Calculated properties

| compound | space group | system | theory | remark | result | expt. |
|---|---|---|---|---|---|---|
| GeLi$_2$S$_4$Zn | Pc, monoclinic | substitutional Si on the Ge site, 1 in 8 | HSE06 | - | calculated width of the largest electronic gap close to E$_F$ 3.946 eV; calculated HOMO-LUMO energy gap ΔE$_{HL}$ 3.946 eV | undoped GeLi2S4Zn (β, monoclinic, Pc): band gap = 3.49 eV |
| Bi$_2$Ge$_3$O$_9$ | P6$_3$/m, hexagonal | substitutional Ir on the Bi site, 1 in 4 | LDA | - | calculated width of the largest electronic gap close to E$_F$ 1.242 eV; calculated HOMO-LUMO energy gap ΔE$_{HL}$ 1.242 eV | - |
| Na$_2$O$_6$SiTe | R3, rhombohedral | neutral Si antisite on the Te site, 40-atom cell | PBEsol+D3(BJ) | doubtful | calculated width of the largest electronic gap close to E$_F$ 2.460 eV | - |
| rhombohedral MoS$_2$ | - | substitutional Rh on the Mo site, 1 in 16 | HSE06+D3(BJ) | - | calculated width of the largest electronic gap close to E$_F$ 0.773 eV; calculated HOMO-LUMO energy gap ΔE$_{HL}$ 0.773 eV; net spin magnetisation per cell 3 Bohr magnetons; max. atomic spin moment m$_s$ 0.565 Bohr magnetons | - |
| O$_4$Sn$_2$Ti | P4$_2$/mbc, tetragonal | substitutional Te on the Sn site, 1 in 8 | vdW-DF3-opt1 | doubtful | calculated width of the largest electronic gap close to E$_F$ 0.304 eV | O4Sn2Ti (P42/mbc): optical gap = 1.5 eV (roughly, the onset of the photovoltage, at an unstated temperature, by surface photovoltage spectroscopy, on a powder) |
| AgO$_5$Se$_2$ | P$\bar{1}$, triclinic | substitutional Cd on the Ag site, 1 in 4 | HISS | doubtful | calculated width of the largest electronic gap close to E$_F$ 1.853 eV | - |
| AgIn3P2Se2 | P-4m2 | - | r2SCANh | - | calculated width of the largest electronic gap close to E$_F$ 1.011 eV; calculated HOMO-LUMO energy gap ΔE$_{HL}$ 1.011 eV | - |
| AlB2N3 | P63mc | Si substituting for Al, 12.5% Si | HSE06 | - | calculated width of the largest electronic gap close to E$_F$ 4.280 eV; calculated HOMO-LUMO energy gap ΔE$_{HL}$ 0.000 eV; net spin magnetisation per cell 1 Bohr magnetons; max. atomic spin moment m$_s$ 0.051 Bohr magnetons | - |
| BMg$_3$N$_3$ | P4/mmm, tetragonal | substitutional Mn on the Mg site (5-fold site), 1 in 24 | evGW0@r2SCAN | - | calculated width of the largest electronic gap close to E$_F$ 1.062 eV; calculated HOMO-LUMO energy gap ΔE$_{HL}$ 1.062 eV | - |
| CdCsKPb | Ama2, orthorhombic | - | HSE06 | - | calculated width of the largest electronic gap close to E$_F$ 0.459 eV; calculated HOMO-LUMO energy gap ΔE$_{HL}$ 0.459 eV | - |
| Sn3Ge2Se10 | P-1 | neutral Ge-on-Sn antisite (site 2 of 2), 30-atom cell | PBE0-1/3 | - | calculated width of the largest electronic gap close to E$_F$ 1.835 eV; calculated HOMO-LUMO energy gap ΔE$_{HL}$ 1.835 eV | - |
| Rb2ThCl2I4 | C2/m | neutral Rb vacancy, 36-atom cell | HSE06 | - | calculated width of the largest electronic gap close to E$_F$ 4.132 eV; calculated HOMO-LUMO energy gap ΔE$_{HL}$ 0.000 eV | - |
| BaO$_4$Sn$_3$ | P$\bar{6}$2c, hexagonal | substitutional Bi on the Sn site, 1 in 12 | RS-DDH | doubtful: a hybrid seldom loses a moment, so this one has probably kept a false state from its start | calculated width of the largest electronic gap close to E$_F$ 1.395 eV; calculated HOMO-LUMO energy gap ΔE$_{HL}$ 0.000 eV; net spin magnetisation per cell 0.000 Bohr magnetons; max. atomic spin moment m$_s$ 0.000 Bohr magnetons | - |
| HfS$_3$Se$_7$Sn$_4$ | P3m1, trigonal | - | HSE06 | - | calculated width of the largest electronic gap close to E$_F$ 0.921 eV; calculated HOMO-LUMO energy gap ΔE$_{HL}$ 0.921 eV | - |
| InMo$_2$O$_8$Rb | P$\bar{3}$m1, trigonal | neutral Mo vacancy, 36-atom cell | LDA | doubtful | calculated width of the largest electronic gap close to E$_F$ 1.165 eV | - |
| GeS | - | substitutional N on the S site in a sheet, 6.25% N | HSE06 | doubtful: a missing or small moment may come from starting with too little spin, or none | calculated width of the largest electronic gap close to E$_F$ 2.457 eV; calculated HOMO-LUMO energy gap ΔE$_{HL}$ 0.000 eV | - |
| orthorhombic N$_2$SiZn | - | substitutional Cu on the Zn site, 1 in 8 | DSH | doubtful | calculated width of the largest electronic gap close to E$_F$ 5.045 eV | - |
| Cd$_3$SSe$_3$Zn | Amm2, orthorhombic | - | RS-DDH | - | calculated width of the largest electronic gap close to E$_F$ 1.841 eV; calculated HOMO-LUMO energy gap ΔE$_{HL}$ 1.841 eV | - |
| Ga$_2$N$_4$SnZn | Pmm2, orthorhombic | substitutional Pb on the Sn site, 1 in 4 | r2SCAN+rVV10 | - | calculated width of the largest electronic gap close to E$_F$ 0.482 eV; calculated HOMO-LUMO energy gap ΔE$_{HL}$ 0.017 eV | - |
| Cu3NbS2Te2 | Cmm2 | neutral Nb vacancy, 32-atom cell | HSE06 | doubtful: the moment doesn't fit the electron count, so bands are partly filled on this k-mesh | calculated width of the largest electronic gap close to E$_F$ 0.817 eV; calculated HOMO-LUMO energy gap ΔE$_{HL}$ 0.000 eV; net spin magnetisation per cell 1.5 Bohr magnetons; max. atomic spin moment m$_s$ 0.248 Bohr magnetons | - |
| CdI$_2$ | P$\bar{3}$m1, trigonal | substitutional In on the Cd site (site 3 of 3), 1 in 12 | DD-RSH-CAM | doubtful: the run may have ended in a false, metastable or unconverged electronic or spin state | calculated width of the largest electronic gap close to E$_F$ 1.761 eV; calculated HOMO-LUMO energy gap ΔE$_{HL}$ 0.000 eV; net spin magnetisation per cell 0.500 Bohr magnetons; max. atomic spin moment m$_s$ 0.183 Bohr magnetons | CdI2 (4-layer polytype, P-3m1): band gap = 3.1 eV (film, 150 nm, 295 K, optical absorption) |
| OsSi$_2$ | Cmce, orthorhombic | substitutional Rh on the Os site (site 2 of 2), 1 in 8 | HSE06 | - | calculated width of the largest electronic gap close to E$_F$ 1.179 eV; calculated HOMO-LUMO energy gap ΔE$_{HL}$ 0.000 eV | undoped OsSi2 (Cmce): band gap = 1.4 eV (approximate, from intrinsic conduction, high-temperature resistivity) |
| Si6C5Ge | C222 | - | evGW@r2SCAN | - | calculated width of the largest electronic gap close to E$_F$ 0.855 eV; calculated HOMO-LUMO energy gap ΔE$_{HL}$ 0.855 eV | - |
| CrMoO$_7$V | P$\bar{1}$, triclinic | substitutional Ti on the Cr site, 1 in 4 | HSE12s | - | calculated width of the largest electronic gap close to E$_F$ 2.700 eV; calculated HOMO-LUMO energy gap ΔE$_{HL}$ 2.700 eV; net spin magnetisation per cell 10 Bohr magnetons; max. atomic spin moment m$_s$ 2.600 Bohr magnetons | - |
| CuGaSnSe4 | I-4 | neutral Ga-on-Sn antisite, 35-atom cell | LDA | - | calculated width of the largest electronic gap close to E$_F$ 0.489 eV; calculated HOMO-LUMO energy gap ΔE$_{HL}$ 0.000 eV | undoped CuGaSnSe4 (tetragonal): band gap = 1.42 eV |
| Al$_5$In$_3$N$_8$ | Cm, monoclinic | - | HSE06 | - | calculated width of the largest electronic gap close to E$_F$ 2.829 eV; calculated HOMO-LUMO energy gap ΔE$_{HL}$ 2.829 eV | - |
| Cs$_2$F$_6$KMo | Fm$\bar{3}$m, cubic | - | DD-PBE0 | - | calculated width of the largest electronic gap close to E$_F$ 6.912 eV; calculated HOMO-LUMO energy gap ΔE$_{HL}$ 6.912 eV; max. atomic spin moment m$_s$ 2.030 Bohr magnetons | - |
| CaMoO$_4$ | C2/m, monoclinic | - | CAM-B3LYP+SOC | - | calculated width of the largest electronic gap close to E$_F$ 8.865 eV; calculated HOMO-LUMO energy gap ΔE$_{HL}$ 8.865 eV | CaMoO4 (tetragonal scheelite, I41/a): band gap = 3.79 eV (powder, UV-vis diffuse reflectance) |
| AlGaN2 | P3m1 | - | HSE06 | - | calculated width of the largest electronic gap close to E$_F$ 4.227 eV; calculated HOMO-LUMO energy gap ΔE$_{HL}$ 4.227 eV | - |
| YFe2O4 | C2/m | neutral O vacancy (next to 1 Fe), 28-atom cell | HISS | doubtful: a label or description may not fit the structure that was computed | calculated width of the largest electronic gap close to E$_F$ 1.164 eV; calculated HOMO-LUMO energy gap ΔE$_{HL}$ 0.787 eV; net spin magnetisation per cell 0.000 Bohr magnetons; max. atomic spin moment m$_s$ 4.063 Bohr magnetons | - |
| pyrite-type O$_2$Sn | - | substitutional Si on the O site, 6.25% Si | HSE12s | - | calculated width of the largest electronic gap close to E$_F$ 1.591 eV; calculated HOMO-LUMO energy gap ΔE$_{HL}$ 1.262 eV | O2Sn (P42/mnm): band gap = 3.5 eV (n-type electrode) |
| O$_8$TiZr$_3$ | Cmmm, orthorhombic | substitutional Hf on the Zr site (site 1 of 2), 1 in 6 | vdW-DF-C09 | - | calculated width of the largest electronic gap close to E$_F$ 2.558 eV; calculated HOMO-LUMO energy gap ΔE$_{HL}$ 2.558 eV | - |